r2SCAN meta-GGA predicts that RbLuTe2 [R-3m] has a computed VBM–CBM gap of 1.73 eV.

r2SCAN meta-GGA gives V4Cu2CN [P-3m1] a D_calc of 6.611 g/cm3, a ⟨d_NN⟩ of 2.146 Å, a cell parameter a of 2.857 Å, a c of 12.68 Å and a ⟨d_NN⟩ (Cu site, 12-fold coordination) of 2.755 Å.

r2SCAN meta-GGA predicts that ordered Mg0.5Cd0.5SnP2 [I-4] (remark: without LO-TO splitting) has a top zone-centre optical mode of 364 cm⁻¹.

PET-OMAD-S (machine-learned potential) gives Ag5AuIn2 [I4/mmm] an atomic volume of 17.8 Å3/atom.

GGA-PBEsol predicts that TiNb3B4 [Cm] (remark: without LO-TO splitting) has a top zone-centre optical mode of 666 cm⁻¹.

HISS+SOC predicts that ordered KGa0.5Al0.5O2 [P2/m] has a bulk elastic modulus of 140 GPa.

GGA-PBEsol gives gallium oxide [R3m] a Hill-averaged shear modulus G_H of 76.88 GPa, a Young's modulus (Voigt–Reuss–Hill average) of 204.6 GPa, an energy relative to the C2/m phase of 71.54 meV/atom, a Poisson's ratio ν_H in the Hill approximation of 0.331 and an aggregate compressional wave velocity V_P of 7.083 km/s. As measured, Ga2O3 (C2/m) has a shear modulus of 79.9 GPa (single crystal, resonant ultrasound spectroscopy). As measured, Ga2O3 (β, C2/m) has a Young's modulus of 228 GPa (single crystal) and a Poisson's ratio of 0.295 (single crystal).

HSE06 hybrid DFT predicts that Ge3Pb5 [P-43m] has a density of states N(E) averaged over approximately E_F ± 0.2 eV of 0.152 states/eV per atom.

WC gives RhPt2 [P-3m1] a density of states N(E) averaged over approximately E_F ± 0.2 eV of 1.833 states/eV per atom and an average Fermi velocity of 3.596 10⁵ m/s.

GGA-PBEsol gives NaScAs2O7 [C2] (remark: without LO-TO splitting) a top zone-centre optical mode of 888 cm⁻¹.

r2SCAN meta-GGA gives Cs2AgRhCl6 [P-3m1] (-2% biaxial strain in the (10-10) plane) a frequency of the lowest Γ-point optical mode (negative values denote imaginary frequencies) of 40.29 cm⁻¹, a mean clamped-ion dielectric constant of 3.258 and a long-wavelength refractive index n_∞ averaged over polarisation directions of 1.805.

HSE06 hybrid DFT gives BaAsF [Cmcm] (-1% biaxial strain in the (001) plane) an atomic volume of 23.9 Å3/atom.

v2-sregTM gives Hg4SiGe3Te4 [P3m1] (remark: doubtful) a density of states N(E) averaged over approximately E_F ± 0.4 eV of 0.180 states/eV per atom.

rVV10 gives ordered Zn0.75Cd0.25At2 [P-3m1] a hole effective mass m_h* harmonically averaged over directions of 0.493 m_e, a Hill-averaged shear modulus G_H of 6.79 GPa, a Young's modulus (Voigt–Reuss–Hill average) of 18.45 GPa, an elastic modulus C11 of 42.64 GPa, an elastic modulus C12 of 22.03 GPa and an elastic modulus C13 of 11.64 GPa.

SevenNet-0 (machine-learned potential) predicts that VWPt2 [Cmmm] has a frequency of the lowest Γ-point optical mode (negative values denote imaginary frequencies) of -88.87 cm⁻¹.

HISS gives ScZn2Sb [I4/mmm] a density of states N(E) averaged over approximately E_F ± 0.2 eV of 0.465 states/eV per atom and an average Fermi velocity of 7.664 10⁵ m/s.

r2SCAN meta-GGA predicts that Nb6RuAu [Pm-3] has an atomic volume of 17.4 Å3/atom.

LDA+SOC predicts that TiSi2 [P6422] has a density of states N(E) averaged over approximately E_F ± 0.2 eV of 0.409 states/eV per atom.

r2SCAN+SOC predicts that Sc3Ir3Rh3Al2Ga [Imm2] has an atomic volume of 14.9 Å3/atom.

MACE-MPA-0 (machine-learned potential) gives lead antimonate [Imma] a frequency of the lowest Γ-point optical mode (negative values denote imaginary frequencies) of -40.26 cm⁻¹.

HSE03 predicts that YScN2 [R3m] has a computed direct gap E_g,dir of 1.438 eV.

r2SCAN meta-GGA predicts that Cd2Hg4STe5 [P3m1] (+1% uniaxial strain along [1-100]) has a cell parameter a of 4.602 Å, a c of 22.32 Å, a D_calc of 6.940 g/cm3, a ⟨d_NN⟩ of 2.768 Å, a distance from sulfur to the closest atom in its first coordination shell of 2.538 Å and a longest S–X distance (X = first-shell neighbor) of 2.743 Å.

r2SCAN meta-GGA gives SrMg2N2 [P-3m1] (+2% biaxial strain in the (0001) plane, other dimensions held) a strain energy per atom of 8.494 meV/atom and a mean biaxial stress (tension positive) of 4.655 GPa.

MACE-MPA-0 (machine-learned potential) gives SrCu3O4 [Cmmm] (-1.5% uniaxial strain along [010]) a strain energy per atom of 2.216 meV/atom and a uniaxial stress (tension positive) of -3.421 GPa.

HSE06 hybrid DFT gives rutile SnO2 [P42/mnm] (+1% biaxial strain in the (100) plane) an atomic volume of 12.1 Å3/atom. Experimentally, unstrained SnO2 (P42/mnm) has a volume of 11.91 Å³/atom (diffraction).

GGA-PBEsol gives Sr2MnO3 [Immm] a magnetic moment per atom of 0.53 μB per atom.

HSE06 hybrid DFT predicts that Pb5C4Ge [I-4m2] (+0.5% biaxial strain in the (001) plane) has a computed VBM–CBM gap of 0.00 eV.

r2SCAN meta-GGA predicts that 2H-silicon carbide (-0.8% uniaxial strain along [1-100]) has a frequency of the lowest Γ-point optical mode (negative values denote imaginary frequencies) of 270.6 cm⁻¹, a Tr(κ_L)/3 at 300 K of 485.7 W/(m K), a phonon thermal conductivity perpendicular to the c-axis at 300 K of 512.2 W/(m K), a phonon thermal conductivity along the c-axis at 300 K of 432.7 W/(m K) and a mean phonon thermal conductivity κ_ph at 300 K, excluding phonon-isotope scattering of 550.7 W/(m K). As measured, unstrained SiC (6H, P63mc) has a thermal conductivity of 4.9 W/(cm K), or 490 W/(m K) (300 K) and a thermal conductivity of 273 W/(m K) (single crystal, along c, 300 K, semi-insulating). As measured, unstrained SiC (α, P63mc) has a thermal conductivity of 490 W/(m K) (in the basal plane).

GGA-PBEsol gives ScPd2ZnGa2 [P-3m1] an E_f of -0.65 eV atom⁻¹.

GGA-PBEsol predicts that TaVGa2 [Amm2] (remark: without LO-TO splitting) has a top zone-centre optical mode of 313 cm⁻¹.

r2SCAN meta-GGA gives Pb4SnTe5 [R-3m] (-1% biaxial strain in the (0001) plane) a computed direct gap E_g,dir of 0.834 eV. Experiment gives Pb0.8Sn0.2Te (alloy, Fm-3m) a band gap of 0.21 eV (300 K, p-type, electrolyte contact, near-surface region, capacitance-voltage extrapolation).

MS0 predicts that Hf2N [P42/mnm] has a density of states N(E) averaged over approximately E_F ± 0.4 eV of 0.410 states/eV per atom.